r2SCAN predicts that Hf2Zr3Ir3N (space group P63/mcm, no. 193) has an atomic volume of 17.0 Å3/atom.
r2SCAN predicts that KIr2Ge2 (space group I4/mmm) has a magnetization M of 0.00 Bohr magnetons per atom.
an independent-particle absorption spectrum (r²SCAN, shifted to HSE06's gap) predicts that β-niobium oxynitride has a Δn at 589 nm of 0.273, a refractive index n (λ = 589 nm) of 3.11 and a calculated blueshift of the optical absorption onset from the electronic band gap of 0.27 eV.
HSE06 gives Na2Zn(SeO3)2 (space group R-3, no. 148) a calculated band-gap energy of 5.77 eV.
r2SCAN gives NaLiPd (space group Pnma, no. 62) a planar-surface αs of 35 %, a plasmonic quality factor −ε1/ε2 at 633 nm of 0.83, a reflectance at 633 nm of 61 % and a daylight transmittance at a film thickness of 10 nm of 49 %.
HSE06 gives CuZnTeI (space group R3m) an atomic volume of 28.9 Å3/atom.
PBEsol predicts that YSbTe (space group I4/mmm, no. 139) has a formation energy of -1.14 eV atom⁻¹.
r2SCAN predicts that NaPt3B (space group P6/mmm, no. 191) has an atomic volume of 14.8 Å3/atom. When it is measured, the volume is 14.67 Å³/atom (diffraction).
r²SCAN+rVV10, from the optical spectrum predicts that Na3Bi4Sb (space group P4/mmm, no. 123) has a Drude plasma frequency of 7.71 eV.
rev-vdW-DF2 predicts that Na3HS (space group R-3c, no. 167) has a magnetization M of 0.00 Bohr magnetons per atom.
r2SCAN gives Li2TbTl (space group Fm-3m, no. 225) a ρ of 7.89 g/cc, an energy above the lowest-energy combination of other phases of -9 meV per atom and a density of states at the Fermi level of 0.19 per eV per atom.
PBEsol, Reuss's bound at 300 K predicts that WPdP8 (space group P-31c) has a PBEsol Reuss bulk modulus KR at room temperature of 154.8 GPa.
r2SCAN gives LiMoO3 (space group Im-3, no. 204) a formation energy of -2.18 eV atom⁻¹.
r²SCAN+rVV10 gives BaMg2NiH8 (space group P-3m1) a ρ of 3.45 g/cc, an energy above the lowest-energy combination of other phases of 41 meV per atom, a crystal binding energy relative to isolated atoms of 2.79 eV atom⁻¹ and a density of states at the Fermi level of 0.11 per eV per atom.
r2SCAN gives LiNbSi2O7·3H2O (space group P1, no. 1) a magnetization M of 0.00 Bohr magnetons per atom.
anisotropic Eliashberg theory in PBEsol predicts that NbCd3 (space group Pm-3m, no. 221) has an anisotropic Eliashberg Tc of 0.0 K.